Within r2SCAN+rVV10, C4H8Li2O8 (space group P-1) is found to have a calculated Eg^dir of 5.16 eV.
LiTaMo2O6 (space group R3) was studied in HSE06, where its calculated Eg^dir equals 2.77 eV.
Within HSE06, Cs2RbSmF6 (space group P21/c) (remark: 4f levels left out) is found to have a calculated Eg^dir of 8.41 eV.
Sr2TaWO6 (space group Fm-3m) was studied in HSE06, where its calculated Eg^dir equals 1.19 eV.
Sc2AlVO6 (space group R3) was studied in HSE06, where its calculated Eg^dir equals 3.13 eV.
SrNpZrO6 (space group P-31c) was studied in r2SCAN, where its calculated Eg^dir equals 2.09 eV and its calculated Eg^SOC equals 1.79 eV.
Ba2InF7 (space group P21/c) was studied in HSE06, where its calculated Eg^dir equals 7.52 eV and its calculated Eg^SOC equals 7.50 eV.
C16H26Cl2N2O16 (space group P-1) was studied in HSE06, where its calculated Eg^dir equals 3.94 eV and its calculated Eg^SOC equals 3.89 eV.
CuScF5 (space group C2/c) was studied in r2SCAN, where its calculated Eg^dir equals 1.77 eV.
Ca3Th2PuN6 (space group C2/m) was studied in HSE06, where its calculated Eg^dir equals 1.94 eV.
Within HSE06, ScIBr2 (space group C2/m) is found to have a calculated Eg^dir of 3.75 eV, a calculated Eg^SOC of 3.24 eV and a calculated smallest direct gap including spin–orbit coupling (SOC) of 3.57 eV.
Within HSE06, NiCr3(PO4)6 (space group P1) is found to have a calculated Eg^dir of 0.72 eV.
SrIrO4 (space group Pbcm) was studied in HSE06, where its calculated Eg^dir equals 1.20 eV.
C11H8N2S (space group P21) was studied in HSE06, where its calculated Eg^dir equals 3.70 eV and its calculated Eg^SOC equals 3.70 eV.
Rb2KCeF6 (space group P21/c) was studied in HSE06, where its calculated Eg^dir equals 3.90 eV.
Cs2Tl12O7 (space group P-3) was studied in r2SCAN+rVV10, where its calculated Eg^dir equals 1.69 eV and its calculated Eg^SOC equals 1.43 eV.
Experiment gives WSeS (P3m1) an optical gap of 1.9 eV (film, 1 layer, 0 K, photoluminescence). Experiment gives WSeS (alloy, P63/mmc) an optical gap of 1.77 eV (1 layer, micro-photoluminescence peak). WSeS (space group P-6m2) was studied in HSE06, where its calculated Eg^dir equals 1.26 eV, its calculated Eg^SOC equals 0.96 eV and its calculated smallest direct gap including spin–orbit coupling (SOC) equals 0.96 eV.
Within HSE06, Na3Ca2PaS6 (space group C2/m) is found to have a calculated Eg^dir of 3.50 eV, a calculated Eg^SOC of 3.38 eV and a calculated smallest direct gap including spin–orbit coupling (SOC) of 3.40 eV.
CeCdCl6 (space group C2/m) was studied in HSE06, where its calculated Eg^dir equals 2.87 eV and its calculated Eg^SOC equals 2.76 eV.
IrTe2Cl (space group R3m) was studied in HSE06, where its calculated Eg^dir equals 1.68 eV, its calculated Eg^SOC equals 0.54 eV and its calculated smallest direct gap including spin–orbit coupling (SOC) equals 1.26 eV.
Within HSE06, CsRb2Au3P2 (space group R-3m) is found to have a calculated Eg^dir of 1.82 eV, a calculated Eg^SOC of 1.70 eV and a calculated smallest direct gap including spin–orbit coupling (SOC) of 1.80 eV.
Na4EuGe2S6 (space group C2) was studied in r2SCAN, where its calculated Eg^dir equals 0.80 eV.
Within GW (G0W0@r2SCAN), Sc6TeO12 (space group R-3) is found to have a calculated Eg^dir of 5.99 eV, a VBM quasiparticle weight Z of 0.77, a Z(CBM) of 0.81, a calculated Eg^SOC of 5.99 eV and a calculated smallest direct gap including spin–orbit coupling (SOC) of 5.99 eV.
Li3Pb2US6 (space group C2/m) was studied in HSE06, where its calculated Eg^dir equals 2.06 eV.
Cu2(OH)3Cl (dicopper chloride trihydroxide) (space group Pnma) was studied in r2SCAN+U, where its calculated Eg^dir equals 1.95 eV.
Within HSE06, Gd2UN4 (space group Pbam) is found to have a calculated Eg^dir of 2.78 eV and a calculated Eg^SOC of 2.18 eV.
Within HSE06, Nd3MnGaS7 (space group P63) (remark: 4f levels left out) is found to have a calculated Eg^dir of 2.96 eV.
Within HSE06, CsY(SeO3)2 (space group Pa-3) is found to have a calculated Eg^dir of 5.57 eV and a calculated Eg^SOC of 5.51 eV.
When CsAuI4O12 (C2) is measured, the band gap is 2.6 eV. Within HSE06, CsAuI4O12 (space group P-1) is found to have a calculated Eg^dir of 3.48 eV, a calculated Eg^SOC of 3.47 eV and a calculated smallest direct gap including spin–orbit coupling (SOC) of 3.52 eV.
Within HSE06, Cs2UBr2F4 (space group Immm) is found to have a calculated Eg^dir of 3.73 eV.
(C8H6O4)(C4H4N2) (space group P-1) was studied in HSE06, where its calculated Eg^dir equals 3.91 eV and its calculated Eg^SOC equals 3.83 eV.
Within r2SCAN+rVV10, Rb2TlAgCl4 (space group Cmcm) is found to have a calculated Eg^dir of 3.51 eV and a calculated Eg^SOC of 3.27 eV.